Calculated properties

With DFT (r2SCAN), we obtain for Be₂CO₄ in #148 a ΔEf of -2.2 eV per atom.

With DFT (r2SCAN), we obtain for BaTiO₃ in #38 a V/N of 13 Å3/atom. In experiments on it, the volume is 12.87 Å³/atom (diffraction).

Calculations on LiHg2AlO4 in Pc with DFT (r2SCAN) yield a ρ_calc of 7.48 g/cm3, an E_hull (compound itself excluded from the hull) of 93 meV atom⁻¹ and a cohesive energy (E_coh) of 3.76 eV per atom.

Calculations on KCu5S3 in Cmcm (element: Cu, temperature: 600, vacancies: 0) with PET-MAD corrected by r2SCAN, by classical dynamics yield a log₁₀ D*_Cu (600 K, perfect crystal, value or upper limit) of -5.15 log₁₀ of cm²/s, a log₁₀ Cu-ion conductivity (or upper bound) of the defect-free crystal at 600 K from MD with a DFT-corrected potential of 0.23 S/cm and an Arrhenius barrier E_act for Cu diffusion in the ideal crystal, by MD with a DFT-corrected force field of 0.16 eV.

With hybrid DFT (HSE06), we obtain for PbO in #88 a ΔEf of -1.0 eV per atom. Experimentally, PbO (β (yellow)) has a formation enthalpy of -51.94 kcal/mol (298 K).

Calculations on CsPt₈Si₈ in #83 (temperature: 1600) with PET-MAD, by heating in classical dynamics yield a first structural phase transition temperature (change in average-structure symmetry, MD with a universal MLIP) of 250 K.

Calculations on Sc₉ThN₁₀ in #83 with DFT (r2SCAN) yield a V/N of 12 Å3/atom.

With DFT (r2SCAN), we obtain for La₂Pd₃Ga₅ in #72 a ρ_calc of 8.04 g/cm3, an E_hull (compound itself excluded from the hull) of -12 meV atom⁻¹, a cohesive energy (E_coh) of 4.29 eV per atom and a N(EF) of 0.55 per eV per atom.

With DFT (r2SCAN), we obtain for Ge₃Te₅ in #164 a ΔEf of 0.0 eV per atom.

With hybrid DFT (HSE06), we obtain for Fe₂VAl in #164 a calculated electronic band gap of 0.4 eV.

With RPBE, we obtain for the (110) surface of CsPt4Si4 in I4/m a RPBE-calculated hydrogen adsorption energy ΔE_H* of -0.67 eV.

Calculations on MgPt4Sn7 in P-43m with DFT (r2SCAN) yield a magnetic moment per atom of 0.0 μB per atom.

Calculations on YNiF5 in C2/c with DFT (r2SCAN) yield a ρ_calc of 4.05 g/cm3, an E_hull (compound itself excluded from the hull) of 70 meV atom⁻¹ and a cohesive energy (E_coh) of 5.34 eV per atom.

With DFT (r2SCAN), we obtain for Al₂(B₃O₇)(OH) in #62 a ρ_calc of 2.04 g/cm3, an E_hull (compound itself excluded from the hull) of 1 meV atom⁻¹ and a cohesive energy (E_coh) of 6.32 eV per atom.

With DFT (r2SCAN), we obtain for a (101)-oriented surface of marcasite-type RuSb₂ in #58 (remark: on (101), nearest to Ru) an activation barrier Ea for dissociative adsorption of H₂(g) calculated with the r2SCAN functional of 0 eV.

Calculations on Co₈Ni in #139 with DFT (r2SCAN) yield a magnetic moment per atom of 1.7 μB per atom.